Simulation summary

## Cs3WO4F in I4/mcm, tetragonal
r²SCAN results
net magnetic moment: 0.0 μB/atom

## Ca3Mg3AlSi2 in P-62m, hexagonal
r²SCAN results
net magnetic moment: 0.0 μB/atom

## antifluorite disodium sulfide
r²SCAN results
net magnetic moment: 0.0 μB/atom

## GaAl3P2Se2 in R3m
optB86b-vdW results
net magnetic moment: 0.0 μB/atom

## mercury thioindate (HgIn2S4) in P2_1/m, monoclinic
r²SCAN+rVV10 results
net magnetic moment: 0.0 μB/atom

## RhPb in P6/mmm, hexagonal
PBE results
net magnetic moment: 0.0 μB/atom

## benitoite-type BaSi4O9
PBEsol results
net magnetic moment: 0.0 μB/atom

## silver(I) sulfide (Ag2S) in Cmcm, orthorhombic
r²SCAN+rVV10 results
net magnetic moment: 0.0 μB/atom

## NdMg2Ni in Cmcm, orthorhombic
r²SCAN results
remark: 4f moments left out
net magnetic moment: 0.0 μB/atom

## NdRhSi in P4/nmm, tetragonal
r²SCAN results
remark: 4f moments left out
net magnetic moment: 0.1 μB/atom

## NbS2Cl2 in P-1, triclinic
r²SCAN+rVV10 results
net magnetic moment: 0.0 μB/atom

## Heusler Co2TiSn in Fm-3m, cubic
r²SCAN results
net magnetic moment: 0.5 μB/atom
expt.: net moment = 0.492 μB/atom (at 5 K, by SQUID magnetometry, on a polycrystal)

## Ba2PdAg in P2_1/m, monoclinic
r²SCAN results
net magnetic moment: 0.0 μB/atom

## YAlF6 in R-3
r²SCAN+rVV10 results
net magnetic moment: 0.0 μB/atom

## KHgF3 in Pmma, orthorhombic
r²SCAN results
net magnetic moment: 0.0 μB/atom

## AcSBr in Pbca
r²SCAN+rVV10 results
net magnetic moment: 0.0 μB/atom

## hafnium diarsenide (HfAs2) in Pnma, orthorhombic
r²SCAN results
net magnetic moment: 0.0 μB/atom

## Re10Ga11Si9 in P2, monoclinic
r²SCAN results
net magnetic moment: 0.0 μB/atom

## SrGaO(BO3) in Pccn
r²SCAN results
net magnetic moment: 0.0 μB/atom

## Ac3InN in Pm-3m, cubic
r²SCAN+rVV10 results
net magnetic moment: 0.0 μB/atom

## BiIO6 in R3
r²SCAN+rVV10 results
net magnetic moment: 0.0 μB/atom

## K2SrCl4 in I-42d, tetragonal
r²SCAN results
net magnetic moment: 0.0 μB/atom

## AuBe in Pm-3m, cubic
r²SCAN results
net magnetic moment: 0.0 μB/atom

## ScAlF6 in R-3
PBEsol results
net magnetic moment: 0.0 μB/atom